First-principles data

| crystal | space group | case | measured | method | remark | result |
|---|---|---|---|---|---|---|
| Dy2Ta3Ge4 | P21/c | (001) surface | - | r²SCAN | - | surface energy σ 1.95 J/m^2 |
| TiAg3 | Pmmn | - | - | r²SCAN | - | shear modulus μ 42 GPa; elastic modulus (E) 110 GPa |
| Au15Pt | P-6m2, no. 187 | - | - | r²SCAN | - | volume per atom 17.4 Å^3/atom |
| Ba3Nb2O18P4 | P-1, no. 2 | - | - | r²SCAN | - | net magnetic moment μ 0.00 μ_B/atom |
| RhNi3CaC | P6/mmm, no. 191 | - | - | r2SCAN+rVV10 | the magnetic order is undecided | net magnetic moment μ 0.00 μ_B/atom |
| AuCs4(1 3 1) slab | Cmmm, no. 65 | - | - | r2SCAN+rVV10 | - | surface energy σ 0.17 J/m^2 |
| LaAsTe | Pnma, no. 62 | - | volume 28.05 Å³/atom (153 K, diffraction) | HSE | - | volume per atom 28.4 Å^3/atom |
| BiPt2Sb(10-10) slab | P-6m2, no. 187 | - | - | r2SCAN+rVV10 | - | surface energy σ 0.85 J/m^2 |